Calculated properties

Compound, Symmetry, System, Functional, Remark, Theoretical bandgap [eV], experimental value
CoPtNi2, "P4mm, No. 99", -, vdW-DF, -, 0.0, -
TaWN2, "P3m1, No. 156", -, optB88-vdW, -, 0.0, -
bismuth(III) bromide (BiBr3), "P6_322, No. 182", biaxially strained by -1.5% in the (0001) plane, DFT-LDA, -, 1.9, -
InGaN2, Cm, +1.6% uniaxial strain along [100], PBE0@PBE, -, 1.9, "In0.5Ga0.5N (alloy, wurtzite, P63mc): band gap = 1.75 eV (film, 295 K, optical absorption)"
CaBa3O8, "R-3, No. 148", -, vdW-DF-cx, -, 2.6, -
CdCoO2, "R3m, No. 160", -, DFT-LDA, not the ground state, 0.0, -
BeSiCO, "Amm2, No. 38", -, PBE+D3, -, 0.6, -
rhombohedral BiAlO3, -, biaxially strained by -1.5% in the (0001) plane, DFT-LDA, -, 2.6, -
CsW2S6, Fd-3m, -, DFT (PBEsol), -, 0.0, -
InGaP2, "P3m1, No. 156", -, DFT (PBEsol), -, 0.6, "InGaP2 (alloy, F-43m): band gap = 1.9 eV (295 K)"
berthierite (FeSb2S4), Pnma, "-2.4% uniaxial strain along [100], other dimensions held", DFT (r2SCAN), doubtful, 0.5, -
SiGe, "P3m1, No. 156", -, HSE06@PBE, -, 1.0, "Si0.5Ge0.5 (alloy, amorphous): optical gap = 1.45 eV (film, hydrogenated a-Si,Ge:H, about 50 at.% Ge, glow discharge, Tauc plot)"
Mg2CdZn3Se6, "P3m1, No. 156", biaxially strained by +0.5% in the (11-20) plane, AM05, -, 1.1, -
Li8WO6, "R-3, No. 148", -, SCAN, -, 0.0, -
VTi3Si2Ge2, "Pm, No. 6", -, DFT (r2SCAN), -, 0.0, -
InGaAsCl, R3m, -, DFT (r2SCAN), -, 1.1, -
Cd4HgS5, I-4m2, -, DFT-LDA, -, 0.4, -
LiMg2Hg, "Fm-3m, No. 225", -, DFT-LDA, -, 0.0, -
In2O3, R-3, -, GLLB-SC, -, 3.0, "In2O3 (cubic, Ia-3): band gap = 2.6 eV (indirect, forbidden)"
Zn3HgTe4, "Amm2, No. 38", Ima2 configuration, PBE+D4, -, 0.6, -
L12 trinickel silicide, -, cell parameters taken from Ni3Ge, DFT-LDA, -, 0.0, "unstrained Ni3Si (Pm-3m): band gap = 0 eV (metallic, no gap)"
InAlN2, "P3m1, No. 156", -, GW (G0W0 from PBE), -, 1.9, "Al0.5In0.5N (alloy, wurtzite, P63mc): optical gap = 2.56 eV (film, sputtered on sapphire, degenerate n-type 10^20-10^21 cm-3, Burstein-Moss shifted)"
InGa5As5Sb, "P3m1, No. 156", cell parameters taken from InGa5P5Sb, hybrid DFT (HSE06), -, 0.8, -
Ag5PS4Cl2, Amm2, +3.38% shear strain between [001] and [100], PBE0@PBE, -, 3.3, "unstrained Ag5PS4Cl2 (Amm2): band gap = 2.71 eV (powder, UV-vis-NIR diffuse reflectance)"